Calculations on AgCuPuO5 (space group C2/c) with r2SCAN+U yield a volume per atom of 14.4 Å³ per atom. With r²SCAN, we obtain for SiO2 (space group Pmma) a volume per atom of 17.6 Å³ per atom. In the lab, SiO2 (P3121) shows a volume of 12.58 Å³/atom (diffraction). Calculations on Al12 Ca16 Pd1 (space group No. 8) with r²SCAN yield a volume per atom of 27.2 Å³ per atom. With r²SCAN, we obtain for Cu2 La3 Sn4 (space group No. 12) a reflectance at 450 nm of 44 %, a reflectance at 550 nm of 44 %, a reflectance at 633 nm of 48 % and a reflectance at 650 nm of 49 %. With r²SCAN, we obtain for LiHC2O2 (space group No. 2) an elastic constant C11 of 57.7 GPa, an elastic constant C12 of 21.3 GPa, an elastic constant C13 of 34.4 GPa, an elastic constant C22 of 72.8 GPa, an elastic constant C23 of 23.5 GPa and an elastic constant C33 of 138 GPa. With r2SCAN+U, we obtain for SrCa7Mn6Ti2O24 (space group Amm2) a splitting between the top valence band and the next same-spin band of 0.05 eV. With r²SCAN, we obtain for Pt8 Rh2 Zn1 (space group No. 12) a rigidity modulus of 84.9 GPa, a Young's modulus E of 229 GPa, a transverse contraction ratio of 0.35, a mass density of 18.6 g/cm3, a modulus of hydrostatic compression of 249 GPa and a universal anisotropic index of 0.30. With r²SCAN, we obtain for Mn3 N1 Nb3 (space group No. 109) a rigidity modulus of 120 GPa, a Young's modulus E of 287 GPa, a transverse contraction ratio of 0.19, a mass density of 7.73 g/cm3, a modulus of hydrostatic compression of 156 GPa and a universal anisotropic index of 0.03. Calculations on Pd1 Pt1 Rh6 (space group No. 123) with r²SCAN yield a density of states at the Fermi level with spin-orbit coupling of 1.59 per eV per atom. Calculations on Br1 Cd1 Cl3 K2 (space group No. 71) with r2SCAN+rVV10 yield an electric field gradient (EFG) Vzz at bromine nuclei of 20.2 ×10²¹ V/m², a bromine electric field gradient (EFG) asymmetry parameter of 0.24, an abs(CQ) for Br of 150 MHz and a highest nuclear quadrupole resonance frequency of bromine of 75.9 MHz. Calculations on MgTaMoO6 (space group P42nm) with r2SCAN+U shifted to the HSE06 gap yield an ordinary index no at 589 nm (E ⊥ c) of 2.59 and a refractive index n in the crystallographic c direction at λ = 589 nm of 2.56. With r²SCAN, we obtain for CuNbO3 (space group P-1) a volume per atom of 12.5 Å³ per atom. Experimentally, CuNbO3 (C2/m) has a volume of 13.54 Å³/atom (diffraction). Calculations on NpPuI6 (space group C2/c) with r2SCAN+rVV10 yield a spontaneous magnetization of 0.29 T. Calculations on the 237Np Mössbauer spectrum of F8 Np1 Sr1 Tl2 (space group No. 47) with r²SCAN yield a Np Mössbauer isomer shift with respect to NpAl2 of -4 mm/s. With r²SCAN, we obtain for La2 Mg2 Y1 (space group No. 65) a real part of the dielectric function at 633 nm of -10 and an ε2 at 633 nm of 19. Calculations on VRh (space group Cmmm) with r²SCAN yield a D(EF) of 0.50 per eV per atom. With r²SCAN, we obtain for La2 Pd9 Sb3 (space group No. 63) a calculated Eg (with SOC) of 0.00 eV. Calculations on Ba1 O8 P2 Zn2 (space group No. 14) with r²SCAN yield an elastic constant C11 of 97.4 GPa, an elastic constant C12 of 48.1 GPa, an elastic constant C13 of 52.4 GPa, an elastic constant C22 of 115 GPa, an elastic constant C23 of 42.4 GPa and an elastic constant C33 of 71.8 GPa. With r²SCAN, we obtain for Co1 Nb1 Pt2 (space group No. 59) a resistivity–mean free path product along the worst axis of 23.7 ×10⁻¹⁶ Ω m². With r2SCAN+rVV10, we obtain for C2 F4 (space group No. 14) a shortest C–F bond length of 1.32 angstrom. With r2SCAN+rVV10, we obtain for Br4 Ge1 Li2 (space group No. 43) a volume per atom of 25.0 Å³ per atom. Calculations on Cu6 Se2 Te1 (space group No. 15) with r²SCAN yield a mean Bader atomic volume of copper of 13.4 Å³, a mean Bader atomic volume of tellurium of 29.4 Å³ and a mean Bader atomic volume of selenium of 23.8 Å³. Calculations on Au6ZnAl2 (space group Fmmm) with r²SCAN yield a resistivity–mean free path product along the worst axis of 10.3 ×10⁻¹⁶ Ω m². Calculations on In4 Mg1 Sn1 (space group No. 15) with r²SCAN yield an absorption cross section per unit volume of a small sphere in water from 400 to 700 nm of 4.6 μm²/μm³ and an absorption cross section per unit volume of a small sphere in water from 700 to 1350 nm of 1.3 μm²/μm³.